{"compound": "Co2MnNi2Pt3", "space_group": "No. 8", "method": "MACE-MPA-0 (machine-learned potential)", "E_f [eV atom⁻¹]": -0.13}
{"compound": "HfMg3Ni3Zr2", "space_group": "No. 38", "method": "HSE06", "E_f [eV atom⁻¹]": -0.17}
{"compound": "Hf5W4", "space_group": "No. 139", "method": "r2SCAN", "E_f [eV atom⁻¹]": 0.09}
{"compound": "C2HfN2Ti3", "space_group": "No. 160", "method": "MACE-MPA-0 (machine-learned potential)", "E_f [eV atom⁻¹]": -1.36}
{"compound": "C4Ge3Sn", "space_group": "No. 8", "method": "PBEsol", "E_f [eV atom⁻¹]": 0.73}
{"compound": "AuCuNi8", "space_group": "No. 12", "method": "LDA", "remark": "doubtful: it includes the strain energy of another functional's geometry", "E_f [eV atom⁻¹]": 0.10}
{"compound": "Au2InSr", "space_group": "No. 194", "method": "HSE06", "remark": "doubtful: it includes the strain energy of another functional's geometry", "E_f [eV atom⁻¹]": -0.57}
{"compound": "Mg4RhSc5", "space_group": "No. 123", "method": "PET-OMAD-S (machine-learned potential)", "E_f [eV atom⁻¹]": -0.22}
{"compound": "Fe2MoPt3", "space_group": "No. 123", "method": "r2SCAN", "E_f [eV atom⁻¹]": -0.33}
{"compound": "NiZr", "space_group": "I4/mmm", "method": "PBEsol", "E_f [eV atom⁻¹]": -0.36, "experimental value": "NiZr (Cmcm): formation enthalpy = -101 kJ/mol (298 K, direct synthesis calorimetry)"}
{"compound": "PdRu4Si5", "space_group": "No. 123", "method": "HSE06", "remark": "doubtful: it includes the strain energy of another functional's geometry", "E_f [eV atom⁻¹]": -0.71}
{"compound": "As3Se2SCl3", "space_group": "R3", "method": "HSE06+D3(BJ)", "E_f [eV atom⁻¹]": -0.39}
{"compound": "Hg3Te4Zn", "space_group": "No. 121", "method": "HSE06", "remark": "doubtful: it includes the strain energy of another functional's geometry", "E_f [eV atom⁻¹]": -0.36}
{"compound": "Ba2HfNbO6", "space_group": "Fm-3m", "method": "LDA", "remark": "doubtful: it includes the strain energy of another functional's geometry", "E_f [eV atom⁻¹]": -3.47}
{"compound": "Zr2CoGa", "space_group": "P21/m", "method": "r2SCAN+rVV10", "E_f [eV atom⁻¹]": -0.45}
{"compound": "AgRh2Zr2", "space_group": "No. 127", "method": "r2SCAN", "E_f [eV atom⁻¹]": -0.63}